Computed values

| Formula | Symmetry | System | experiment | Method | Remark | Result |
|---|---|---|---|---|---|---|
| CoFe | - | (110) film, about 12 Å thick, with Ti for the outermost Fe | - | DFT (LDA) | - | magnetic moment 1.36 μB per atom |
| hexagonal HgS₂Zn | P6₃mc | bromine substituting for sulfur (next to 1 Hg and 3 Zn), 1 in 16 | - | DFT (PBEsol) | - | energy of substitution 0.71 eV |
| Si2GeSn | P-6m2 | neutral Si vacancy (next to 4 Si), 32-atom cell | - | DFT (r2SCAN) | - | D(E) averaged from about 0.4 eV below to about 0.4 eV above EF 0.164 states/eV per atom |
| (0001) t-tellurium surface | - | 11.9 Å film | Te (P3121): ionisation energy = 4.9 eV (photoemission threshold) | HSE03 | - | valence band maximum below the vacuum level 5.35 eV |
| ZnGeN2 | R-3m | - | ZnGeN2 (Pna21): volume = 11.40 Å³/atom (diffraction) | PET-MAD-S 1.6 (machine-learned potential) | - | volume 9.5 Å³/atom |
| InGaAl2N4 | Pm | neutral Al vacancy (site 1 of 2), 32-atom cell, from the pure elements | - | MACE-MPA-0 (machine-learned potential) | - | defect formation enthalpy ΔHf 8.18 eV |
| cubic Al₃BP₄ | P4̄3m | - | - | PET-OMat-S (machine-learned potential) | - | excess enthalpy over a mechanical mixture of F4̄3m BP and F4̄3m AlP 154.9 meV per atom |
| monoclinic B₃GaN₂P₂ | Cm | - | - | PBE+D3(BJ) | - | calculated band gap 0.00 eV |
| orthorhombic SSeSn | Imma | neutral selenium-on-sulfur antisite defect, 24-atom cell, from the pure elements | - | r2SCAN+rVV10 | doubtful: it includes the strain energy of another functional's geometry | defect formation enthalpy ΔHf 0.20 eV |
| rhombohedral CdSe₂Zn | R3m | - | - | DFT (LDA) | doubtful: it includes the strain energy of another functional's geometry | formation energy from the elements -0.57 eV/atom |
| InAl2GaSe6 | Cm | sheet, 2 layers | - | HSE06@PBE | doubtful | electron affinity χ 5.21 eV |
| (0001) alpha-quartz silicon(IV) oxide surface | - | 7.3 Å film | SiO2 (quartz, P3121): mean surface energy = 0.78 J/m² (powder) | DFT (PBE) | doubtful: it includes the strain energy of another functional's geometry | surface energy γ 2.22 J/m2 |
| TaNiAl2 | I-4m2 | - | - | DFT (PBE) | - | D(E) averaged from about 0.4 eV below to about 0.4 eV above EF 0.766 states/eV per atom |
| (100) tetragonal BiSbSr₄ surface | I4mm | 5.0 Å film | - | vdW-DF-cx | doubtful: it includes the strain energy of another functional's geometry | surface energy γ 0.68 J/m2 |
| monoclinic Mo₂Nb₂S₅Se | Pm | - | - | DFT (PBE) | - | volume 17.7 Å³/atom |
| monoclinic C₃Si₄Sn | Pm | - | - | DFT (r2SCAN) | - | volume 13.5 Å³/atom |